CsTlFe2O4 [P1] was studied in r²SCAN+rVV10, where its energy gain ΔE of the lowest spin order identified, collinear or noncollinear, vs. the candidate's own order equals 19.7 meV per magnetic atom, its stabilisation energy of non-collinear magnetic order at fixed crystal structure equals 14.8 meV per magnetic atom, its relative spin angle θ for the closest neighbors that are not collinear equals 153 deg, its E(lowest collinear) − E(noncollinear) equals 19.7 meV per magnetic atom, its noncoplanar stabilization energy relative to the most stable coplanar or collinear spin configuration equals 0.0 meV per magnetic atom and its EFM − E_min (minimum over collinear and non-collinear orders) equals 453 meV per magnetic atom.

TiGeO4 [Cmmm] was studied in r²SCAN+U, where its density equals 5.16 g/cm3 and its signed distance to the hull of all other phases (positive above) equals 13 meV atom⁻¹.

Within HSE, CrV2O5 [Cc] is found to have a net magnetic moment μ of 0.00 μB/atom.

ZrTiVMnGe2 [Pmc2_1] was studied in r²SCAN, where its density equals 6.68 g/cm3, its signed distance to the hull of all other phases (positive above) equals 40 meV atom⁻¹, its E_coh equals 4.97 eV per atom and its total DOS at the Fermi energy equals 0.42 per eV per atom.

BaCaPd2O5 [P2_1] was studied in r²SCAN, where its density equals 6.05 g/cm3, its signed distance to the hull of all other phases (positive above) equals 77 meV atom⁻¹ and its E_coh equals 4.67 eV per atom.

Within r²SCAN, Ba3Ni3As4 [C2/m] is found to have a density of 5.80 g/cm3, a signed distance to the hull of all other phases (positive above) of 41 meV atom⁻¹, an E_coh of 4.02 eV per atom and a total DOS at the Fermi energy of 0.40 per eV per atom.

AlCrO4F [P4_122] was studied in r²SCAN+rVV10, where its atomic volume equals 12.1 Å^3/atom.

Within r²SCAN+U, Cu3MnGa2Rh2O9 [P-6m2] is found to have a compression modulus of 181 GPa.

Rb3LiMn2InF11 [P4/nmm] was studied in r²SCAN+U, where its theoretical minimum direct band gap equals 2.63 eV.

HoCrO4 [I41/amd] was studied in r²SCAN+U, where its atomic volume equals 12.9 Å^3/atom. Experiment gives HoCrO4 (I41/amd) a volume of 13.21 Å³/atom (diffraction).

Ca3AgCoFe3O12 [R3] was studied in r²SCAN, where its formation energy equals -1.82 eV per atom.

Na3SiB3O8 [P-4] was studied in r²SCAN, where its theoretical band-gap energy equals 6.43 eV.